Volume, by material and method

### Zr2Co21B6 (Fm-3m)
| source | value | notes |
|---|---|---|
| lab | 10.26 Å³/atom | diffraction |
| PBE | 10.16 Å³/atom | calculated |
| r²SCAN | 10.1 Å³/atom | calculated |
| SevenNet-0 (machine-learned potential) | 10.22 Å³/atom | calculated |

### (H3O)2C2O2N8 (C2/m)
| source | value | notes |
|---|---|---|
| lab | 9.45 Å³/atom | 173 K, diffraction |
| lab | 9.68 Å³/atom | 296 K, diffraction |
| r2SCAN+rVV10 | 8.56 Å³/atom | calculated |

### CaTi2O4 (Cmcm)
| source | value | notes |
|---|---|---|
| lab | 10.87 Å³/atom | diffraction |
| r²SCAN | 10.68 Å³/atom | calculated |
| HSE06 | 10.73 Å³/atom | calculated |
| PBEsol | 10.49 Å³/atom | calculated |

### RbNbO3 (P-1)
| source | value | notes |
|---|---|---|
| lab | 17.27 Å³/atom | diffraction |
| PBE | 18.17 Å³/atom | calculated |
| r²SCAN | 17.47 Å³/atom | calculated |
| r2SCAN+rVV10 | 17.87 Å³/atom | calculated |

### C6H4O4N2·2H2O (P-1)
| source | value | notes |
|---|---|---|
| lab | 9.38 Å³/atom | 293 K, diffraction |
| r2SCAN+rVV10 | 8.47 Å³/atom | calculated |

### Na2Ge2Se5 (Pna21)
| source | value | notes |
|---|---|---|
| lab | 26.54 Å³/atom | 293 K, diffraction |
| r2SCAN+rVV10 | 26.32 Å³/atom | calculated |

### C6H8N2O4 (P21/c)
| source | value | notes |
|---|---|---|
| lab | 10.07 Å³/atom | 296 K, diffraction |
| lab | 10.45 Å³/atom | 180 K, diffraction |
| vdW-DF3-opt2 | 9.542 Å³/atom | calculated |
| rVV10 | 9.761 Å³/atom | calculated |
| HSE06+D3(BJ) | 10.24 Å³/atom | calculated |

### C4H9N4Sb (P-1)
| source | value | notes |
|---|---|---|
| lab | 10.90 Å³/atom | 213 K, diffraction |
| r2SCAN+rVV10 | 10.24 Å³/atom | calculated |